Compound; Symmetry; System; Method; Remark; Result; experiment
B2 PdBe; Pm-3m; neutral Pd vacancy; r2SCAN with the RPA's correction; -; Pd vacancy formation energy with RPA correction 2.21 eV; -
BaMgSn2; Pnma; -; r2SCAN meta-GGA; -; formation energy per atom -0.57 eV/atom; -
MgTeO4; P2/c; (110) slab; r2SCAN meta-GGA; -; specific surface energy 1.23 J/m²; -
ordered PtSe0.5S0.5; P-4m2; -; r2SCAN meta-GGA; -; formation energy per atom -0.45 eV/atom; -
MnCo2Al8; Cmmm; ISPIN = 1; r2SCAN meta-GGA; -; volume per atom 16.0 Å³/atom; -
Pr2IrSi2; C2/m; -; r2SCAN meta-GGA; 4f moments left out; "highest magnetic moment on any atom 0.18 Bohr magnetons; saturation magnetization 0.00 T; absolute spin polarisation at the Fermi level 0.00 %; ferromagnetic stabilization energy relative to the lowest competing magnetic order -6 meV per magnetic atom"; -
SrMg2O3; Immm; -; r2SCAN meta-GGA; -; electronic dielectric permittivity ε_el (r2SCAN meta-GGA) 3.27; -
YTa3N6; Ia-3; -; r2SCAN meta-GGA; -; calculated band gap 0.06 eV; -
1T-GeTe2; P-3m1; (11-21) surface; r2SCAN+rVV10; -; E_vac − E_F 4.93 eV; -
Hf5MoN6; C2/m; manganese dissolved at low concentration; r2SCAN meta-GGA; -; "ΔH_sol(Mn) -0.86 eV; Mn dissolution enthalpy under solute-saturated conditions -0.86 eV; misfit volume of Mn 1.7 Å³"; -
CsK2Au3Sb2; R-3m; -; r2SCAN+rVV10; -; volume per atom 31.1 Å³/atom; -
Ba2Sb2O7; Cmcm; -; r2SCAN meta-GGA; -; magnetic moment per atom 0.00 μB per atom; -
Sr8Y3Cu8MnNb4O32; P1; -; r2SCAN+U; -; volume per atom 12.3 Å³/atom; -
Dy2Rh3Si5; C2/c; -; r2SCAN meta-GGA; -; formation energy per atom -1.04 eV/atom; -
4H-SiC; P6_3mc; -; HSE06 hybrid DFT; -; calculated band gap 3.15 eV; band gap 3.26 eV (4H, 300 K)
NiPt2Te2; Ibam; -; r2SCAN+rVV10; -; formation energy per atom -0.15 eV/atom; -
ZnNi7Al16O32; Cm; -; r2SCAN+U; -; formation energy per atom -2.77 eV/atom; -
PrTiN2; R-3m; (10-14) slab; the study of adsorption in HSE06 (starting from r2SCAN's structures); -; "DFT-HSE06 adsorption energy of atomic hydrogen -0.59 eV; DFT-HSE06 adsorption energy of atomic nitrogen 0.57 eV; HSE06 adsorption energy difference ΔE_H* − ΔE_N* -1.159 eV"; -
Gd2ZrO5; Pnma; -; r2SCAN meta-GGA; -; volume per atom 14.1 Å³/atom; -
Ga27As26N; P1; Si-for-Ga substitution; a hydrogen-like model (on r2SCAN's band mass); a hydrogen-like estimate; "donor ionisation energy E_C − E_D calculated with HSE06 0.01 eV; HSE06 ionization energy of the deepest defect level, measured from the nearer band edge 0.01 eV"; -
HgPt2S3; R-3m; -; r2SCAN+rVV10; -; bulk modulus 46 GPa; -
Ba2P2S6; P2_1/c; -; HSE06 hybrid DFT; -; volume per atom 26.7 Å³/atom; volume 25.44 Å³/atom (diffraction)
Fe5Pd7; P4/mmm; (113) slab; DFT (PBEsol); -; E_vac − E_F 4.95 eV; -
KAgZrS3; P2_1/m; -; r2SCAN+rVV10; -; bulk modulus 37 GPa; -